First-principles data

crystal  space group  case  method  remark  result  expt.
tetragonal MoCo2Al  P4/mmm  -  SevenNet-l3i5 (machine-learned potential)  doubtful: the cell is unstable against strain in DFT  elastic constant C44 85.76 GPa; Poisson's ratio (Hill average) 0.435; longitudinal speed of sound in a polycrystal 5.879 km/s; transverse speed of sound in a polycrystal 1.995 km/s; elastic Debye temperature 291.5 K  -
monoclinic W2Ti2STe7  Cm  -  GGA-PBE  doubtful: it includes the strain energy of another functional's geometry  formation energy -0.34 eV/atom  -
Ta7WC6Si2  Cm  -  MACE-MPA-0 (machine-learned potential)  -  volume 12.6 Å³/atom  -
trigonal Cd2SeTe  P3m1  -  PBEsol+D3(BJ)  -  volume 29.8 Å³/atom  -
trigonal TiSi3O8  P3m1  -1.2% uniaxial strain along [1-100]  rigid-ion Morse (force field)  -  volume 17.5 Å³/atom  -
trigonal YScAl2O6  P-3m1  on the lattice of YLuAl2O6  mBJ  -  hole mass (harmonic mean over directions) 1.425 m_e  -
orthorhombic BaPbO3  Imma  +1% uniaxial strain along [100]  GGA-PBEsol  without LO-TO splitting  highest zone-center phonon frequency 587 cm-1  -
monoclinic HfGe2Si3N8  C2  -  SevenNet-0 (machine-learned potential)  without LO-TO splitting  highest zone-center phonon frequency 914 cm-1  -
Ga3AlAs3Sb  Cm  -0.8% uniaxial strain along [001]  PET-OMat-S (machine-learned potential)  -  energy relative to the unstrained cell 0.512 meV/atom; uniaxial stress, positive in tension -0.781 GPa  -
tetragonal WReO6  P4/mmm  -  revPBE  without LO-TO splitting  highest zone-center phonon frequency 947 cm-1  -
CdMnSe2  Pm  +2% biaxial strain in the (100) plane  GGA-PBEsol  -  computed band gap 0.79 eV  -
tetragonal PtNi3Al4  P4/mmm  -  PW91  -  computed band gap 0.00 eV  -
trigonal Mg2HgSeTe2  P3m1  -  WC  -  volume 31.9 Å³/atom  -
In3GaO6  R3  -0.75% biaxial strain in the (0001) plane  GGA-PBEsol  -  energy relative to the unstrained cell 1.639 meV/atom; mean in-plane stress, positive in tension -2.615 GPa  -
rhombohedral Cd2TiSnO6  R3  +2% biaxial strain in the (0001) plane  GGA-PBE  -  computed band gap 2.06 eV  -
orthorhombic CuGaCd  Pmmm  -2.25% biaxial strain in the (001) plane  r²SCAN  -  density of states within about 0.2 eV of the Fermi level 0.281 states/eV per atom; mean Fermi velocity 11.03 10⁵ m/s  -
tetragonal Ga4Al2P3Sb3  P-4m2  +1.2% uniaxial strain along [110]  GGA-PBE  -  lattice constant a 4.159 Å; lattice constant c 17.54 Å; density 4.330 g/cm³; mean distance to the nearest neighbour 2.498 Å; shortest distance from Al to its first shell of neighbours 2.444 Å; longest distance from Al to its first shell of neighbours 2.641 Å  -
zinc-blende GaSb  F-43m  +3% biaxial strain in the (001) plane  SevenNet-0 (machine-learned potential)  -  energy relative to the unstrained cell 8.601 meV/atom; mean in-plane stress, positive in tension 1.470 GPa  -
trigonal WMo2  P-3m1  +0.5% biaxial strain in the (0001) plane  EAM (force field)  -  volume 15.9 Å³/atom  -
tetragonal SrCu2S2  I4/mmm  on the lattice of BaCu2S2  PBE0  -  computed band gap 2.55 eV  -
tetragonal SnBi  I-4m2  +2.4% biaxial strain in the (100) plane  PET-OMat-S (machine-learned potential)  -  energy relative to the unstrained cell 3.866 meV/atom; mean in-plane stress, positive in tension 0.997 GPa  -
rhombohedral SnCdSe2  R-3m  on the lattice of SnZnSe2  r²SCAN  -  density of states within about 0.2 eV of the Fermi level 0.090 states/eV per atom  -
Ag3Cu3Sn2  R3m  -  SevenNet-l3i5 (machine-learned potential)  -  volume 17.1 Å³/atom  -
spinel Co3S4  -  -  RPBE  without LO-TO splitting  highest zone-center phonon frequency 394 cm-1  Co3S4 (cubic thiospinel, Fd-3m): highest zone-centre phonon = 389 cm⁻¹ (film, Raman spectroscopy)